Computed values

Experiment gives GaP (F-43m) an electron affinity of 3.8 eV. At the PBE0@PBE level, the (0001) face of GaP [R-3m, #166] (thickness t = 6.4 Å) shows an electron affinity (EA) of 2.4 eV. According to PET-MAD-S 1.6 (machine-learned potential), matlockite-type CaFCl has a bulk modulus K of 51 GPa. According to PBE+D3, a 2D sheet of beta-MgCl2 [P-3m1, #164] (layer number N = 1) has an electron affinity (EA) of 2.0 eV. According to DFT (PBEsol), the (100) face of Ag4TiS4 [I-42m, #121] (thickness t = 8.8 Å) has an average nearest-neighbor distance of 2.344 Å, a geometric slab thickness excluding atomic radii of 9.227 Å and a separation of the closest pair of atoms of 2.259 Å.